{"compound": "Ag₉Pd₅", "space_group": "P3m1", "method": "PET-OMAD-S (machine-learned potential)", "V/N [Å³/atom]": 15.8}
{"compound": "AlB₃As₄", "space_group": "Pmm2", "method": "GFN1-xTB (tight binding)", "V/N [Å³/atom]": 17.8}
{"compound": "La₂PtSi₆", "space_group": "Amm2", "method": "DFT (PBEsol)", "lattice parameter a [angstrom]": 4.086, "cell length b [angstrom]": 3.987, "unit-cell parameter c [angstrom]": 22.07, "mass per unit volume [g/cm3]": 5.924, "mean nearest-neighbour distance [angstrom]": 2.531}
{"compound": "Janus SnSSe", "space_group": "P3m1", "method": "GW (G0W0@PBE)", "calculated Eg [eV]": 1.39, "experiment": "SnSSe (alloy, P-3m1): band gap 1.59 eV (nanostructure, diffuse reflectance)"}
{"compound": "SnMgO2", "system": "sheet", "method": "DFT (PBE)", "conduction band minimum below the vacuum level [eV]": 2.80}
{"compound": "SnPbSSe", "system": "two-dimensional (2D) nanosheet, isotropic in-plane strain of +1.5%", "method": "HSE06@PBE", "remark": "doubtful", "conduction band minimum below the vacuum level [eV]": 2.70}
{"compound": "monoclinic BaBiO₃", "space_group": "C2/m", "system": "-2.4% (010) biaxial strain", "method": "DFT (PBEsol)", "N(E) within ~0.2 eV of EF [states/eV per atom]": 0.037, "energy relative to the unstrained structure [meV per atom]": 14.15, "mean in-plane normal stress in the tension-positive convention [GPa]": -5.736}
{"compound": "ordered Ge₀.₅Si₀.₅O₂", "space_group": "P1", "system": "ordered P1 structure with 25% unlike-atom pairs", "method": "MACE-MPA-0 (machine-learned potential)", "remark": "doubtful", "V/N [Å³/atom]": 16.5}
{"compound": "ordered Ge₀.₂Si₀.₈C", "space_group": "Cm", "system": "pressure: 12 GPa", "method": "GFN1-xTB (tight binding)", "hole conductivity effective mass (directional harmonic mean) [m₀]": 0.708}
{"compound": "ordered Sb₂S₁.₅Se₁.₅", "space_group": "P2/m", "method": "B3LYP", "calculated Eg [eV]": 0.91, "experiment": "Sb2S1.5Se1.5 (alloy, Pnma): band gap 1.33 eV (nanostructure, optical absorption)"}
{"compound": "Ga₂AlAs₃", "space_group": "Cc", "method": "DFT (PBEsol)", "remark": "doubtful: it includes the strain energy of another functional's geometry", "energy relative to the Imm2 ordering [meV per atom]": 0.003}
{"compound": "CaHfAu10", "space_group": "P6/mmm", "method": "revTPSS", "calculated Eg [eV]": 0.00}